Formula; Space group; System; Functional; Remark; Result; lab value
LaAlGe2; P-3m1; -; PET-MAD-S 1.6 (machine-learned potential); -; "Voigt–Reuss–Hill shear modulus 31.97 GPa; Hill-averaged Young's modulus 82.26 GPa; C11 108.3 GPa; C12 48.75 GPa; C13 39.09 GPa; C33 107.7 GPa"; -
NaLiAl2Se4; I-4; -; DFT-LDA; -; calculated E_g^dir 2.824 eV; -
galena (lead monosulfide); -; under +1.5% shear between [110] and [001]; hybrid DFT (HSE06); -; calculated E_g^dir 0.781 eV; unstrained PbS (rocksalt, Fm-3m): smallest direct gap = 0.41 eV (300 K, direct)
MgCa2S3; Immm; -; DFT (PBEsol); -; "hole effective mass m_h* harmonically averaged over directions 0.490 m0; Voigt–Reuss–Hill shear modulus 42.75 GPa; Hill-averaged Young's modulus 105.4 GPa; Poisson's ratio ν_H in the Hill approximation 0.233; polycrystalline longitudinal sound velocity 6.776 km s⁻¹"; -
monoclinic C6Br4O6Ru2; C2/m, monoclinic; -; DSH; -; calculated VBM–CBM gap 5.3 eV; -
naquite (iron monosilicide); -; -; SCAN; -; calculated VBM–CBM gap 0.4 eV; band gap = 0.06 eV (ε, B20)
Pd (palladium); -; [110] axis strained uniaxially by +3.6%; rSCAN; -; mean atomic volume 15 Å3/atom; unstrained Pd (Fm-3m): volume = 14.71 Å³/atom (diffraction)
trigonal Ti2PtAl3; P3m1, trigonal; -; DFT (PBEsol); -; mean atomic volume 16 Å3/atom; -
CaLaS2F; P4/nmm; -; DFT (r2SCAN); -; electron effective mass 0.46 m0; -
In2OTe2; I41md; -; BEEF-vdW; -; electron effective mass 0.13 m0; -
Li2RbPSe3S; Cm; -; TASK; -; electron effective mass 0.71 m0; -
CdZn4S4Te; R3m; -; DFT (r2SCAN); -; electron effective mass 0.17 m0; -
ErSeF; P4/nmm; -; SevenNet-0 (machine-learned potential); -; heat of formation -2.8 eV per atom; -
monoclinic Cd3Zn2Se3STe; Cm, monoclinic; [010] axis strained uniaxially by +1%; DFT (r2SCAN); -; frequency of the lowest Γ-point optical mode (negative values denote imaginary frequencies) 33.55 cm⁻¹; -
tetragonal HfPtPdCu; I-4m2, tetragonal; biaxial ε_∥ = +2.4%, (001) plane; hybrid DFT (HSE06); -; calculated VBM–CBM gap 0.0 eV; -
trigonal HfW2O8 (hafnium tungstate); P-3m1, trigonal; biaxial ε_∥ = -0.8%, (0001) plane; HSE06+D3; -; calculated VBM–CBM gap 5.2 eV; -
monoclinic Na2LaBiTe4; P2/m, monoclinic; -; PET-MAD-S 1.6 (machine-learned potential); without LO-TO splitting; top zone-centre optical mode 145 cm⁻¹; -
hexagonal SiC (carborundum); P63/mmc, hexagonal; -; hybrid DFT (HSE06); -; calculated VBM–CBM gap 0.0 eV; SiC (4H, P63mc): band gap = 3.26 eV (300 K)
Y2O2Se; P-3m1; -3% uniaxial strain along [11-20]; HSE06+BSE; -; n_BSE(589 nm) 2.411; -
tetragonal Sr2NbO4; I4/mmm, tetragonal; 20 GPa; hybrid DFT (HSE06); -; frequency of the lowest Γ-point optical mode (negative values denote imaginary frequencies) 126.6 cm⁻¹; -
Cs4ClBr3; Pm-3m; -; PET-MAD-S 1.6 (machine-learned potential); -; mean atomic volume 47 Å3/atom; -
triclinic CuHg2GaTe2SeS; P1, triclinic; -; DFT (r2SCAN); doubtful: the gap is so narrow that the bands may be crossed or inverted; calculated VBM–CBM gap 0.1 eV; -
tetragonal Sc2NbZn; P4/mmm, tetragonal; at the lattice parameters of Sc2ZrZn; mBEEF; -; "DOS within ~0.2 eV of E_F 0.876 states/eV per atom; mean Fermi velocity ⟨v_F⟩ 3.232 10⁵ m/s"; -
rhombohedral TlScF6; R-3, rhombohedral; -; DFT (r2SCAN); -; frequency of the lowest Γ-point optical mode (negative values denote imaginary frequencies) 106.0 cm⁻¹; -